LiFeSn2O6 in R3, no. 146, up-up-down magnetic order by PBEsol -> average nearest-neighbor distance ⟨dNN⟩ 1.980 Å
MnCo2Mg3 in P4/mmm, on the lattice of MnCo2Tl3 by PBEsol -> elastic stiffness c13 22.49 GPa, elastic stiffness c33 39.21 GPa, elastic stiffness c44 50.10 GPa, largest local magnetic moment (spin contribution) 3.985 Bohr magnetons, Poisson's ratio (Voigt–Reuss–Hill average) 0.136, longitudinal wave speed cL in a polycrystal 3.799 km s⁻¹
NaAg2LaP2 in P-3m1 by PBEsol -> volume per atom 20.5 Å^3/atom
Co5PdMn2 in R3m, no. 160 by r2SCAN -> DOS near EF (about ±0.2 eV) 0.766 states/eV per atom, degree of spin polarisation around EF -56.82 %, largest local magnetic moment (spin contribution) 3.602 Bohr magnetons
Cd3PbS2Te2 in Pm, no. 6 by MACE-MPA-0 (machine-learned potential) -> volume per atom 32.9 Å^3/atom
KBe2F5 in C2, no. 5 by HSE06 -> shortest F–neighbor distance in the first coordination shell 1.490 Å, distance from fluorine to the furthest atom in its first coordination sphere 1.573 Å
LiSeO2F in P21/m by PBEsol -> orientationally averaged effective hole mass (harmonic average) 3.295 mₑ
WPtS3Te in P3m1, no. 156 by LAK -> calculated band gap Eg 0.00 eV
kesterite Cu2ZnGeS4 in I-4 by HSE06 -> compression modulus 76 GPa
C12H10CuN12 in P-1, +1.5% biaxial strain in the (001) plane by PBEsol+DMFT -> largest paramagnetic-state d-shell local moment at long times 0.717 Bohr magnetons, max. d-shell μ_inst 0.875 Bohr magnetons
silicon(IV) oxide (SiO2) in P6_322, no. 182, under uniaxial strain of -2% in the [1-100] direction by SCAN (remark: doubtful) -> orientationally averaged effective hole mass (harmonic average) 1.674 mₑ
Ca2Al3GaTe8 in C2, no. 5 by PBEsol0 -> calculated band gap Eg 3.43 eV
TlAuS2 in Cmcm, no. 63 by LDA (remark: doubtful: it includes the strain energy of another functional's geometry) -> ΔEf -0.12 eV per atom
BaPb5 in P6/mmm, no. 191 by HISS -> DOS near EF (about ±0.2 eV) 0.376 states/eV per atom
carbon dioxide (CO2) in P4_2/mnm, no. 136, at 2 GPa by PBEsol+D3(BJ) -> volume per atom 12.0 Å^3/atom [experimental value: CO2 (Pa-3) at ambient pressure: volume 14.82 Å³/atom (150 K, diffraction)]
ordered Hf0.625Zr0.375N in P2/m, no. 10, (001)-plane biaxial strain: -2.25% by r2SCAN -> cell length a 5.448 Å, b 3.133 Å, lattice constant c 10.84 Å, crystal density 11.64 g/cm³, average nearest-neighbor distance ⟨dNN⟩ 2.229 Å, shortest Hf–neighbor distance in the first coordination shell 2.211 Å
Sn2HfO4 in P42/mbc by PBEsol -> total (electronic + ionic) dielectric constant 17.4
TaTi2Se6 in C2/m, -1.2% biaxial strain in the (001) plane by optB88-vdW -> DOS near EF (about ±0.2 eV) 0.439 states/eV per atom
Co2AgS4 in Fd-3m, no. 227, at 7.5 GPa by LAK -> DOS near EF (about ±0.4 eV) 0.423 states/eV per atom
Fe5CoRh2 in P42/mmc by vdW-DF2 -> net spin moment 2.16 μ_B/atom
Y6IrO12 in R-3, +3% uniaxial strain along [0001] by PBEsol (remark: doubtful) -> effective mass of electrons 1.81 mₑ
K2CaPbBr6 in Fm-3m by DSH -> calculated band gap Eg 5.90 eV
barium lithium orthosilicate (Li2BaSiO4) in I-42m, no. 121 by MACE-MPA-0 (machine-learned potential) -> elastic stiffness c44 32.59 GPa, Poisson's ratio (Voigt–Reuss–Hill average) 0.295, longitudinal wave speed cL in a polycrystal 5.766 km s⁻¹, S-wave velocity of the polycrystalline material 3.108 km s⁻¹, Debye characteristic temperature from elastic data 441.6 K
La4Zn2Mg in R-3m, no. 166 by r2SCAN -> ΔEf -0.16 eV per atom